Calculated properties

Task: estimate the DFT-r2SCAN result for Pd5HgP (space group P4/mmm).
Answer: formation energy -0.41 eV per atom

Task: estimate the DFT-r2SCAN result for cubic Ac2BiTe (space group #227).
Answer: formation energy -1.55 eV per atom

Q: What does DFT-PBE give for B2 ThTe?
A: The formation energy is -1.09 eV per atom.

Task: estimate the DFT-r2SCAN result for orthorhombic BaLa3Ga5Si (space group #38).
Answer: formation energy -0.72 eV per atom

Q: What does r2SCAN+rVV10 give for RbNa2Bi (space group Fm-3m)?
A: The formation energy is -0.51 eV per atom.

When Al2Te3 (phase not stated) is measured, the formation enthalpy is -78 kcal/mol (298 K, combustion microbomb calorimetry).
Task: estimate the r2SCAN+rVV10 result for monoclinic Al2Te3 (space group #9).
Answer: formation energy -0.52 eV per atom

Task: estimate the DFT-PBE result for cubic Th (space group #223).
Answer: formation energy 0.13 eV per atom

Q: What does DFT-HSE06 give for monoclinic Tl4Al2O5 (space group #5)?
A: The formation energy is -1.67 eV per atom.

Task: estimate the r2SCAN+rVV10 result for rhombohedral GdHBr (space group #166).
Answer: formation energy -1.42 eV per atom

Task: estimate the r2SCAN+rVV10 result for tetragonal TlAgI2 (space group #140).
Answer: formation energy -0.51 eV per atom

Measurements on IrGa (Pm-3m) find a formation enthalpy of -86.6 kJ/mol (298 K, direct synthesis calorimetry).
Task: estimate the DFT-r2SCAN result for CsCl-type IrGa.
Answer: formation energy -0.43 eV per atom

Task: estimate the DFT-r2SCAN result for ScNi3Ru3P4 (space group P-6m2).
Answer: formation energy -0.73 eV per atom

Task: estimate the r2SCAN+rVV10 result for LiPt (space group Pm-3m).
Answer: formation energy -0.47 eV per atom

Task: estimate the DFT-PBEsol result for hexagonal LaZnSn (space group #194).
Answer: formation energy -0.64 eV per atom

Q: What does vdW-DF-cx give for MgTi2S4 (space group P3m1)?
A: The formation energy is -1.40 eV per atom.

Task: estimate the DFT-r2SCAN result for cubic ThMg (space group #221).
Answer: formation energy 0.10 eV per atom